{"compound": "orthorhombic GeSi2O6", "space_group": "C222", "system": "biaxial ε∥ = +2.4%, (100) plane", "method": "DFT-r2SCAN", "theoretical smallest direct gap [eV]": 5.186}
{"compound": "wurtzite BN", "system": "under uniaxial strain of +1.5% in the [0001] direction", "method": "DFT-PBEsol", "remark": "without LO-TO splitting", "ω_max(Γ) [cm⁻¹]": 1105, "measured": "unstrained BN (hexagonal, P63/mmc): highest zone-centre phonon 1370 cm⁻¹ (Lorentz oscillator parameters from literature infrared data)"}
{"compound": "CdZnSe2", "space_group": "R3m", "system": "+1.5% biaxial strain in the (0001) plane", "method": "Stillinger-Weber (force field)", "remark": "without LO-TO splitting", "ω_max(Γ) [cm⁻¹]": 312}
{"compound": "TiCl4", "space_group": "P2/c", "method": "PBE+D3(BJ)", "average volume per atom [Å3/atom]": 24.6, "measured": "TiCl4 (P21/c): volume 29.62 Å³/atom (150 K, diffraction)"}
{"compound": "rutile TiO2", "system": "biaxial ε∥ = -1%, (001) plane", "method": "DFT-r2SCAN", "E_strained − E_unstrained [meV per atom]": 2.544, "mean biaxial stress (tension positive) [GPa]": -3.985}
{"compound": "rhombohedral Ca6Mn3FeO12", "space_group": "R32", "method": "PBE+U", "E_f [eV atom⁻¹]": -2.71}
{"compound": "Sb2OS2", "system": "2D sheet, ΔL/L0 = +4.8% along the in-plane direction orthogonal to a shortest lattice vector, other dimensions clamped", "method": "DFT-HSE06", "theoretical band gap Eg [eV]": 2.78}
{"compound": "CsGaS2-mC16", "system": "under uniaxial strain of -0.5% in the [010] direction", "method": "PBE+D4", "average volume per atom [Å3/atom]": 31.3, "measured": "unstrained CsGaS2 (C2/c): volume 30.83 Å³/atom (diffraction)"}
{"compound": "orthorhombic Sc2InAl2N5", "space_group": "Immm", "system": "under uniaxial strain of +1.5% in the [100] direction", "method": "DFT-r2SCAN", "orientationally averaged effective hole mass (harmonic average) [m_0]": 0.584, "E_strained − E_unstrained [meV per atom]": 2.883, "uniaxial normal stress (compression negative) [GPa]": 6.004}
{"compound": "monoclinic SnSi4", "space_group": "Cm", "system": "biaxial ε∥ = -1%, (010) plane", "method": "MACE-MPA-0 (machine-learned potential)", "average volume per atom [Å3/atom]": 22.9}
{"compound": "monoclinic Ti2ZrMoGe4", "space_group": "C2/m", "method": "DFT-r2SCAN", "E_f [eV atom⁻¹]": -0.37}
{"compound": "rhombohedral RuCo3Si4", "space_group": "R3", "system": "under uniaxial strain of -1.5% in the [1-100] direction", "method": "SevenNet-0 (machine-learned potential)", "E_strained − E_unstrained [meV per atom]": 1.542, "uniaxial normal stress (compression negative) [GPa]": -2.901}
{"compound": "2H-SiC", "system": "B4-type starting model", "method": "SCAN", "remark": "doubtful: it includes the strain energy of another functional's geometry", "E_f [eV atom⁻¹]": -0.34, "measured": "SiC (phase not stated): formation enthalpy -65 kJ/mol, or -0.337 eV/atom (298 K)"}
{"compound": "MnPtO3", "space_group": "R3c", "method": "PET-OMat-S (machine-learned potential)", "softest optical mode frequency at q = 0 (negative if unstable) [cm⁻¹]": 138.9}
{"compound": "Cd3HgSe2Te2", "space_group": "Pmm2", "method": "DFT (LDA)", "remark": "without LO-TO splitting", "ω_max(Γ) [cm⁻¹]": 186}
{"compound": "Cu2ZnGeTe4", "space_group": "I-42m", "system": "at 4 GPa", "method": "DFT-r2SCAN", "length of lattice vector a [Å]": 5.898, "unit cell dimension c [Å]": 11.74, "ρ_calc [g/cc]": 6.306, "average nearest-neighbor distance [Å]": 2.525, "average distance from the Te site to its 4 nearest neighbors [Å]": 2.551, "measured": "Cu2ZnGeTe4 (I-42m) at ambient pressure: a = 5.954 Å (reported as stannite, Cu/Zn disorder likely, X-ray diffraction); Cu2ZnGeTe4 (stannite, I-42m) at ambient pressure: density 6.067 g/cm³ (300 K, X-ray)"}
{"compound": "trigonal Ga4TeSe3", "space_group": "P3m1", "system": "under uniaxial strain of -0.75% in the [1-100] direction", "method": "HSE06@PBE", "theoretical smallest direct gap [eV]": 1.149}
{"compound": "monoclinic Ru2Co2CuAl3", "space_group": "P2/m", "system": "biaxial ε∥ = +3%, (001) plane", "method": "DFT-PBE", "DOS within ~0.2 eV of EF [states/eV per atom]": 1.039, "E_strained − E_unstrained [meV per atom]": 17.55, "mean biaxial stress (tension positive) [GPa]": 7.294}
{"compound": "Tl2SbBi", "space_group": "P4/mmm", "method": "PBE+D3", "remark": "doubtful", "mean Fermi velocity ⟨vF⟩ [10⁵ m/s]": 6.521}
{"compound": "ZnGaAlO4", "space_group": "Imma", "method": "DFT (LDA)", "remark": "doubtful: it includes the strain energy of another functional's geometry", "E_f [eV atom⁻¹]": -2.50}
{"compound": "alpha-Ti", "space_group": "P63/mmc", "method": "GFN1-xTB (tight binding)", "softest optical mode frequency at q = 0 (negative if unstable) [cm⁻¹]": 151.9}
{"compound": "cubic K3Sb", "space_group": "Fm-3m", "system": "2 GPa", "method": "DFT (LDA)", "average volume per atom [Å3/atom]": 30.8, "measured": "K3Sb (P63/mmc) at ambient pressure: volume 42.02 Å³/atom (diffraction)"}
{"compound": "cubic IrAl2", "space_group": "Fm-3m", "method": "DFT-r2SCAN", "E_f [eV atom⁻¹]": -0.80}
{"compound": "trigonal SrZn2PAs", "space_group": "P3m1", "method": "MACE-MPA-0 (machine-learned potential)", "G_VRH [GPa]": 31.80, "Hill-averaged Young's modulus [GPa]": 81.57, "elastic stiffness c11 [GPa]": 110.4, "elastic stiffness c12 [GPa]": 34.97, "elastic stiffness c13 [GPa]": 38.82, "elastic stiffness c33 [GPa]": 116.7}
{"compound": "α-LiAlO2", "space_group": "R-3m", "system": "+2.4% biaxial strain in the (0001) plane", "method": "DFT-HSE06", "theoretical band gap Eg [eV]": 7.61}
{"compound": "rutile ZnF2", "space_group": "P42/mnm", "method": "DFT-r2SCAN", "effective mass of electrons [m_0]": 0.45}
{"compound": "rhombohedral Li2NiMn3O8", "space_group": "R-3m", "system": "biaxial ε∥ = -1%, (0001) plane", "method": "DFT-PBE", "remark": "not the ground state", "average volume per atom [Å3/atom]": 9.8}
{"compound": "zinc blende InBi", "method": "WC", "bulk modulus B0 [GPa]": 36}
{"compound": "monoclinic SnVN2F2", "space_group": "Pm", "method": "DFT-PBEsol", "average distance from the Sn site to its 6 nearest neighbors [Å]": 2.139}
{"compound": "rhombohedral Sb2Te3", "space_group": "R-3m", "system": "biaxial ε∥ = +1.5%, (0001) plane", "method": "DFT (LDA)", "softest optical mode frequency at q = 0 (negative if unstable) [cm⁻¹]": 52.58}
{"compound": "orthorhombic TiSiO4", "space_group": "Pmma", "system": "biaxial ε∥ = +1.5%, (001) plane", "method": "vdW-DF-cx", "E_strained − E_unstrained [meV per atom]": 2.290, "mean biaxial stress (tension positive) [GPa]": 1.202}
{"compound": "PdNiGeSi", "space_group": "P21/m", "method": "DFT-PBE", "minimum first-shell distance around Pd [Å]": 2.450, "longest Pd bond length in the first coordination shell [Å]": 2.863}